Al4P2AsSb in No. 6, Si on the P site (Si_P) (site 2 of 2), with 8.33% silicon
functional: DFT-LDA
calculated widest band gap in the vicinity of the Fermi level: 0.553 eV
calculated energy of the lowest unoccupied state relative to the highest occupied state: 0.000 eV

MoNiSi in F-43m, (110) surface, 9.9 Å film
functional: MACE-MPA-0 (machine-learned potential)
surface energy σ: 1.8 J m⁻²

La3Al11 in C2/m
functional: r2SCAN meta-GGA
DOS near EF (about ±0.4 eV): 0.330 states/eV per atom

Fe2Co, (010)-oriented film, slab thickness ca. 8 Å, Miller indices {110} in the underlying cubic lattice, Ru substitution at the outermost Fe positions
functional: DFT (PBEsol)
mean nearest-neighbour (NN) spacing: 2.405 angstrom
thickness between the outermost atoms: 7.167 angstrom
substituent–host nearest-neighbor distance in the film: 2.426 angstrom

Ga3P2As in Imm2, (010) surface, 17.8 Å film
functional: RPBE
calculated Eg: 1.1 eV

M-YTaO4, (010)-oriented surface, film thickness 16.6 Å
functional: PBE0@PBE
calculated Eg: 6.2 eV
lab value: bulk YTaO4 (C2/c): band gap = 5.0 eV (transmittance)

Ta3NbV2N6 in No. 174
functional: DFT (PBE)
crystal density: 10.48 g/cm³
mean nearest-neighbour (NN) spacing: 2.060 angstrom
unit cell dimension a: 5.146 angstrom
cell parameter along the c axis: 5.673 angstrom
average nearest-neighbor distance around Nb (CN = 6): 2.130 angstrom
average nearest-neighbor distance around V (CN = 6): 2.125 angstrom

LiF2H in No. 166, S on the F site (S_F), site fraction 1/16
functional: DFT (PBE)
cell spin magnetic moment: 1 μB

Ni2MnFe in No. 123
functional: DFT (PBE)
remark: without LO-TO splitting
maximum zone-center phonon frequency (no LO-TO splitting): 274 1/cm

ordered Cd0.5Zn0.5Te in No. 115, Ga on the Cd site (Ga_Cd), site fraction 1/8
functional: HSE06 hybrid DFT
cell spin magnetic moment: 0.999 μB
highest spin moment of any atom: 0.132 μB

InGa3N2As2 in Fmm2
functional: DFT (PBEsol)
average nearest-neighbor distance around In (CN = 2): 2.271 angstrom

ordered Zr0.5Ti0.5O2 in No. 51
functional: DFT (PBEsol)
calculated Eg: 2.1 eV
lab value: Zr0.5Ti0.5O2 (alloy, Pbcn): band gap = 3.65 eV (diffuse reflectance at room temperature)

WMoO6 in Pm, sheet, 1 layer
functional: vdW-DF-C09
energy of cleavage: 0.5 J m⁻²

In2TeSe in R3m
functional: PBE+D3(BJ)
V/N: 32 Å³/atom

antifluorite Na2Te, (111)-oriented surface, film thickness 4.1 Å
functional: revPBE
electron affinity: 1.6 eV

MnP-type FeP in Pnma, under +4.5% of biaxial strain in the (001) plane
functional: DFT (PBEsol)
DOS near EF (about ±0.4 eV): 0.574 states/eV per atom
highest spin moment of any atom: 0.693 μB
lab value: unstrained FeP (Pnma): ordered moment = 0.37 μB (for Fe, 4.2 K, Fe II site)